First-principles data

At the r²SCAN level, NaScVO4 [Pmc21] shows a magnetic moment of 0.14 μB/atom.

According to RPBE, C14 Laves phase TiFe2 (+3% [11-20] uniaxial strain) has an average DOS within approximately ±0.4 eV of the Fermi level of 1.200 states/eV per atom, an electron spin polarization in an energy window around EF of -9.28 % and a largest local magnetic moment (spin contribution) of 1.352 Bohr magnetons. In experiments on TiFe2 (P63/mmc), the ordered moment is 1.4 μB (for Fe, the largest, on the 6h site, at 4 K).

At the HSE06@PBE level, ordered Ge0.2Si0.8C [#8] (+1.5% [010] uniaxial strain) shows a computed minimum direct energy gap of 3.001 eV.

At the MACE-MPA-0 (machine-learned potential) level, Y3GeN3O2 [#42] shows an E_f of -1.85 eV per atom.

At the GGA-PBE level, ScTaFe3Pt3 [#115] (-1% (001) biaxial strain) shows an average DOS within approximately ±0.2 eV of the Fermi level of 0.584 states/eV per atom, an electron spin polarization in an energy window around EF of -84.62 %, a largest local magnetic moment (spin contribution) of 2.283 Bohr magnetons, an energy relative to the unstrained structure of 2.577 meV/atom and a mean in-plane normal stress in the tension-positive convention of -2.962 GPa.

At the GGA-PBE level, Zr2TiN3 [C2/m] (-2.4% uniaxial strain along [010], other dimensions held) shows an average DOS within approximately ±0.4 eV of the Fermi level of 0.360 states/eV per atom, an energy relative to the unstrained structure of 9.719 meV/atom and a uniaxial stress (tension positive) of -11.55 GPa.

At the revPBE+D3(BJ) level, AlBNSb [#187] shows a volume per atom of 16.8 Å³ per atom.

At the vdW-DF2 level, PbZnSSe [#156] (remark: doubtful: the gap is so narrow that the bands may be inverted) shows an effective mass of electrons of 0.12 m₀.

At the PET-OMAD-S (machine-learned potential) level, VW2Ge3Si3 [#8] shows an E_f of -0.27 eV per atom.

According to HSE06@PBE, MgCdGa2Al2O8 [#44] (+2% [100] uniaxial strain) has a computed minimum direct energy gap of 4.387 eV.

At the GGA-PBE level, Sr2HfSnO6 [#83] shows a B0 of 148 GPa.

At the LDA level, titanium disulfide (TiS2) [#164] shows a C13 of 19.15 GPa, a C33 of 78.50 GPa, a C44 of 27.60 GPa and a Poisson's ratio (Voigt–Reuss–Hill average) of 0.203.

At the LDA level, Al3AsSb2 [P3m1] shows a reciprocal of the direction-averaged inverse hole effective mass of 0.200 m₀, a G_Hill of 34.78 GPa, an E_Hill of 87.63 GPa, a C11 of 112.3 GPa and a C12 of 37.06 GPa.

According to GGA-PBE, carbon dioxide (CO2) [#152] has a total-energy difference E − E_P41212 of 93.52 meV/atom.

According to GGA-PBE, SrSnO3 [Imma] has an E_f of -2.19 eV per atom.

At the GGA-PBEsol level, CdMn2SnO6 [#164] shows an E_f of -1.48 eV per atom.